DFT results

LuSH (space group P-6m2)
functional: DFT (PBEsol)
atomic volume: 13 Å³ per atom

chalcopyrite ZnGeAs2 (space group I-42d), -3% uniaxial strain along [100]
functional: PBEsol+D3(BJ)
atomic volume: 22 Å³ per atom
experimental value: unstrained ZnGeAs2 (I-42d): volume = 22.40 Å³/atom (diffraction)

TiSn$_{3}$S$_{6}$Te$_{2}$ (space group P3m1, no. 156), uniaxial strain ε = -1.5% along [11$\bar{2}$0]
functional: r²SCAN+D3(BJ)
atomic volume: 24 Å³ per atom

RuBiSe (space group P2$_{1}$/c, no. 14)
functional: PET-OMat-S (machine-learned potential)
atomic volume: 22 Å³ per atom